Calculated properties

K2TaAsO6 in Fm-3m; DFT (r2SCAN); mean atomic volume 11 Å3/atom
ScB3N4 in P-6m2; vdW-DF; DOS near E_F (about ±0.2 eV) 0.157 states/eV per atom
Na2LiNi3O6 in P-1; DFT (PBEsol); a-axis lattice constant 2.984 Å; unit-cell edge length b 6.061 Å; c-axis lattice parameter 6.614 Å; density 4.819 g cm⁻³; mean distance to the closest neighbouring atom 1.967 Å; shortest Na–neighbor distance in the first coordination shell 2.242 Å
H2Mg2SiO5 in Imm2; DFT (r2SCAN); density 2.291 g cm⁻³; mean distance to the closest neighbouring atom 1.460 Å; a-axis lattice constant 8.470 Å; unit-cell edge length b 10.73 Å; c-axis lattice parameter 5.065 Å; avg. NN distance at the Mg site (4 neighbors) 1.953 Å
Fe in Fm-3m; DFT-LDA; density of states at the Fermi energy 1.565 states/eV per atom; average v_F 3.976 10⁵ m/s; Hill shear modulus 203.3 GPa; Young's modulus (Voigt–Reuss–Hill average) 509.8 GPa; elastic stiffness coefficient c11 510.8 GPa; elastic stiffness coefficient c12 261.9 GPa [lab value: Fe (Im-3m): shear modulus = 82 GPa (polycrystal, electrolytic), Young's modulus = 210 GPa (welded)]
rock salt LaS in Fm-3m; PET-OMAD-S (machine-learned potential); bulk modulus B_0 102 GPa [lab value: bulk modulus = 83 GPa (fcc)]
TaAg3 in Pm-3m, on the lattice of TaIr3; DFT (PBE); lowest zone-center optical phonon frequency (negative if imaginary) 124.8 cm^-1
In2Ga2Se3Te, 2D sheet, +1.5% biaxial strain in its plane; WC (remark: doubtful); electron affinity 4.1 eV
TiPtS4 in C2/m; r²SCAN+rVV10; electron effective mass 0.44 mₑ
t-ZrO2; DFT (PBEsol); computed lowest direct bandgap 4.069 eV [lab value: ZrO2 (tetragonal, P42/nmc): smallest direct gap = 5.87 eV (film, nanostructure, 5 nm layers in Al2O3 nanolaminate, Al2O3 absorption subtracted, optical transmission and reflection)]
Sr2TiSnS6 in P-3m1; DFT (PBEsol) (remark: doubtful: the gap is so narrow that the bands may be crossed or inverted); computed energy gap 0.1 eV
Ba2SnZrO6 in P4/mmm; DFT (PBE); electron effective mass 0.39 mₑ
CrMoN2 in P-3m1; MACE-MPA-0 (machine-learned potential); Hill shear modulus 191.5 GPa; Young's modulus (Voigt–Reuss–Hill average) 497.1 GPa; elastic stiffness coefficient c11 628.0 GPa; elastic stiffness coefficient c12 268.3 GPa; elastic stiffness coefficient c13 291.6 GPa; elastic stiffness coefficient c33 755.2 GPa
Cd3CSe in Pmmm; MACE-MPA-0 (machine-learned potential) (remark: doubtful: it relaxed to a cell whose proportions differ from the given one's by over 8%); mean atomic volume 22 Å3/atom
Ba3Al2Si2 in Immm, +1.5% biaxial strain in the (100) plane; PET-OMAD-S (machine-learned potential); mean atomic volume 31 Å3/atom [lab value: unstrained Ba3Al2Si2 (Immm): volume = 29.86 Å³/atom (diffraction)]
Li3Te4TaO12 in P1, -2.25% biaxial strain in the (001) plane; DFT (PBEsol); electron effective mass 1.28 mₑ